orthorhombic PbY (Cmcm, orthorhombic) / HSE06 / calculated band gap: 0.00 eV
NbAl4 (R-3m) / MS1 / calculated band gap: 0.00 eV
trigonal ZrTl2F6 (P-3m1, trigonal), pressurized to 5 GPa / HSE06 / calculated band gap: 5.80 eV
tetragonal Ni2VZrGe4 (P4mm, tetragonal) / r²SCAN / calculated band gap: 0.00 eV
rhombohedral Ga2CaAs2O7 (R32, rhombohedral) / HSE06 / calculated band gap: 5.33 eV
tetragonal Ga2ZnAu3 (P4/mmm, tetragonal), same cell size and shape as Ir3ZnGa2 / HSE06 / calculated band gap: 0.00 eV
rhombohedral Ga2Se2Te (R3m, rhombohedral) / HSE06 / calculated band gap: 0.00 eV
tetragonal Cu2Hf2Si2AsP (P4mm, tetragonal) / r²SCAN / calculated band gap: 0.00 eV
KZnSO4F (C2/c) / GW (G0W0 from r2SCAN) / calculated band gap: 7.35 eV
tetragonal ZnAgCa2 (P4/mmm, tetragonal) / LDA / calculated band gap: 0.00 eV
tetragonal Cd5S3Se2 (I-4m2, tetragonal), ε_[001] = +1%, uniaxial / DD-RSH-CAM / calculated band gap: 2.14 eV
rhombohedral Si3Ge7 (R3m, rhombohedral), -1% isotropic strain within the (0001) plane / GAM / calculated band gap: 0.43 eV
monoclinic Tl2NaKI4 (P2/m, monoclinic), ε_[100] = -3%, uniaxial / evGW@r2SCAN / calculated band gap: 4.86 eV
tetragonal MoHf4 (I4/m, tetragonal) / HSE06 / calculated band gap: 0.00 eV
cubic lithium arsenide (Pm-3n, cubic), same cell size and shape as Li3P / revTPSS / calculated band gap: 0.97 eV
monoclinic SnZrSi2CGe3 (Cm, monoclinic) / HSE06 / calculated band gap: 0.00 eV
rhombohedral Ge2Bi2S2Te3 (R3m, rhombohedral) / HISS+SOC (remark: doubtful: the gap is so narrow that the bands may be crossed or inverted) / calculated band gap: 0.07 eV
monoclinic AuNa4IBrCl (P2/m, monoclinic) / PBE0 / calculated band gap: 3.52 eV
1T-hafnium disulfide (P-3m1, trigonal) / r2SCAN+rVV10 / calculated band gap: 1.33 eV [experimental value: band gap = 1.96 eV (1T octahedral layered)]
Al4BNP4 (R3m) / B3PW91 / calculated band gap: 1.73 eV
tetragonal Ga2MgSiSb4 (I-42m, tetragonal) / DD-r2SCANH / calculated band gap: 0.85 eV
monoclinic Hg3MgSeTe3 (Cm, monoclinic) / WC / calculated band gap: 0.00 eV
cubic cesium selenide (Fm-3m, cubic), same cell size and shape as Cs2S / LDA+SOC / calculated band gap: 1.64 eV
monoclinic Cd5MgS6 (Cm, monoclinic), -1.2% isotropic strain within the (010) plane / DD-RSH-CAM / calculated band gap: 3.03 eV
tetragonal ScAu4 (I4/m, tetragonal) / HSE06 / calculated band gap: 0.00 eV
tetragonal dihafnium silicide (I4/mcm, tetragonal) / M06-SX / calculated band gap: 0.00 eV
rhombohedral titanium dibromide (R3m, rhombohedral), same cell size and shape as TiCl2 / rVV10 / calculated band gap: 0.49 eV
monoclinic AlAuSSe (Pm, monoclinic) / LDA / calculated band gap: 0.00 eV
cubic ZnCa3 (Pm-3m, cubic), same cell size and shape as Ca3Mg / HSE06 / calculated band gap: 0.00 eV
hexagonal In4LaBa (P6/mmm, hexagonal) / HSE06 (remark: doubtful: it relaxed to a cell whose proportions differ from the given one's by over 8%) / calculated band gap: 0.00 eV
tetragonal BeRb2O2 (I4/mmm, tetragonal) / PBE0 / calculated band gap: 4.82 eV
tetragonal InBiO2S (P4mm, tetragonal), same cell size and shape as BiGaO2S / DD-RSH-CAM / calculated band gap: 2.99 eV